Formula, Space group, System, observed, Theory, Theoretical minimum vertical band gap [eV]
Pb₄SSe₂Te, C2/m, "ε_[010] = +2%, uniaxial", -, HSE06, 0.823
NaBiO3, R3c, started as Cc, -, HSE06@PBE, 1.424
Mg₇ZnO₈, P2/m, -3% (010) biaxial strain, -, revPBE+D3(BJ), 3.943
NaHTeO₄, P2₁/c, -, -, SCAN, 2.903
YTaO₄ (yttrium tantalate), P2₁, sheared by +1.12% between the [001] and [010] axes, unstrained YTaO4 (C2/c): band gap = 5.0 eV (transmittance), PBE0@PBE, 5.938
Na₂HgI₄, I4̄, "under biaxial strain of +2% in the (001) plane, other dimensions fixed", -, GGA-PBE, 2.351
Ge3Si3N8, C2, +1% biaxial strain in the (010) plane, -, HSE06@PBE, 4.221
HfGeTi₂O₈, Pmm2, -, -, r²SCAN, 2.772